DFT results

With PBEsol, we obtain for Li<sub>2</sub>AuGa (space group F-43m, no. 216) a lattice constant a of 6.173 Å, a density of 7.922 g/cm³, a mean distance to the nearest neighbour of 2.673 Å and a shortest distance between two atoms of 2.673 Å. When it is measured, a = 6.188 Å.

With PBEsol, we obtain for MgZn<sub>5</sub>S<sub>3</sub>Se<sub>3</sub> (space group P3m1, no. 156) a lattice constant a of 3.921 Å and a lattice constant c of 19.26 Å.

Calculations on ordered Ge<sub>0.75</sub>Si<sub>0.25</sub> (space group Cm, no. 8) with PBE yield a lattice constant a of 13.31 Å, a lattice constant b of 4.021 Å, a lattice constant c of 11.34 Å and a β of the conventional cell of 115.2 °.

With PBEsol, we obtain for CaMgC2N4 (space group C2/m) a lattice constant a of 9.831 Å, a lattice constant b of 3.447 Å and a lattice constant c of 6.022 Å.

Calculations on In2Ga2S2TeSe (space group P31m) with PBE+D3(BJ) yield a lattice constant a of 6.712 Å and a lattice constant c of 16.44 Å.

Calculations on Ta<sub>2</sub>NbRu<sub>3</sub> (space group P4/mmm, no. 123) with PBE yield a lattice constant a of 3.075 Å, a lattice constant c of 10.23 Å, a density of 13.02 g/cm³, a mean distance to the nearest neighbour of 2.711 Å and a shortest distance between two atoms of 2.656 Å.

Calculations on a Ge-on-Al substitution (Ge<sub>Al</sub>) (site 1 of 3) in ordered In<sub>0.5</sub>Al<sub>1.5</sub>O<sub>3</sub> (space group R3, no. 146) (1 of 12 replaced) with PBEsol yield a lattice constant a of 4.995 Å, a lattice constant c of 13.36 Å, a mean distance from the doped site to its 6 nearest neighbours of 1.929 Å and a change in volume per atom of 1.624 %.

Calculations on ordered As<sub>2</sub>S<sub>1.5</sub>Se<sub>1.5</sub> (space group Cm, no. 8) with PBE+D3(BJ) yield a lattice constant a of 13.02 Å, a lattice constant b of 3.663 Å, a lattice constant c of 9.157 Å, a density of 4.837 g/cm³, a mean distance to the nearest neighbour of 2.441 Å and a β of the conventional cell of 96.01 °. As measured, As2S1.5Se1.5 (amorphous) has a density of 3.92 g/cm³.

Calculations on Zn substituting for Al in YAl2N3 (space group Cmc21) (12.5% Zn) with PBEsol yield a lattice constant a of 10.16 Å, a lattice constant b of 5.772 Å, a lattice constant c of 5.109 Å, a mean distance from the doped site to its 4 nearest neighbours of 2.015 Å and a change in volume per atom of 1.031 %.

With PBE, we obtain for a Ga-on-Au substitution (Ga<sub>Au</sub>) (site 1 of 3) in Au<sub>2</sub>CuSn<sub>3</sub> (space group P-31m, no. 162) (x_Ga = 8.33%) a lattice constant a of 7.561 Å, a lattice constant c of 5.432 Å, a mean distance from the doped site to its 8 nearest neighbours of 2.840 Å and a change in volume per atom of 0.473 %.

With PBE, we obtain for Li<sub>6</sub>GeMoO<sub>8</sub> (space group P2, no. 3) a lattice constant a of 4.976 Å, a lattice constant b of 6.078 Å and a lattice constant c of 5.078 Å.

With PBEsol, we obtain for a Sc-on-Ca substitution (Sc<sub>Ca</sub>) in CrB-type CaSi (1 of 16 replaced) a lattice constant a of 4.435 Å, a lattice constant b of 10.60 Å, a lattice constant c of 3.846 Å, a mean distance from the doped site to its 15 nearest neighbours of 3.371 Å and a change in volume per atom of -1.765 %.